Crystal, Space group, Method, Remark, Result, measured
TiMn, Pm-3m, DFT (PBE), -, volume 13.4 Å³ per atom, -
orthorhombic DyRuSi, Pnma, DFT (PBE), -, shear modulus 52 GPa; Young's modulus 139 GPa, -
LiBeSbF6, P21, r2SCAN meta-GGA, -, density 3.56 g/cm³; energy above competing phases 58 meV/atom; cohesive energy 4.39 eV/atom, -
β-cristobalite aluminium phosphate, F4̄3m, r2SCAN meta-GGA, -, volume 17.5 Å³ per atom, "AlPO4 (P3221): volume = 12.88 Å³/atom (298 K, diffraction)"
rhombohedral Mn₂FeSbO₆, R3, r²SCAN+rVV10, -, largest atomic moment 4.05 μB; magnetisation 0.52 T; lead of parallel spins over the best other order -184 meV per magnetic atom, "Mn2FeSbO6 (ilmenite-type, Fe/Sb disordered, R-3): saturation moment per atom = 0.435 μB (ceramic, 10 K, SQUID magnetometry)"
GaTeI, Pmn21, DFT (PBE), -, net magnetic moment 0.00 μB per atom, -
TlGa2F7, I4/mmm, r2SCAN meta-GGA, -, volume 12.3 Å³ per atom, -
monoclinic Na₂MgMnSe₄, C2/m, r2SCAN meta-GGA, -, largest atomic moment 3.49 μB; magnetisation 0.20 T; size of the spin polarisation at Fermi level 78 %; lead of parallel spins over the best other order 5.7 meV per magnetic atom, -
CsGaS2-mC16, C2/c, DFT (PBE), -, calculated least direct gap 3.04 eV, -
Ca3Ho4O9, C2/m, HSE06 hybrid DFT, 4f levels left out, calculated least direct gap 5.00 eV, -
tetragonal Ba₃Hf₂O₇, I4/mmm, the Bethe-Salpeter equation (on r²SCAN's bands), -, binding energy of the lowest singlet exciton by the Bethe-Salpeter equation 0.416 eV; height of the lowest singlet exciton above the lowest triplet 19.4 meV, -
Co5O8, F-43m, r²SCAN+rVV10, -, formation energy -1.26 eV per atom, -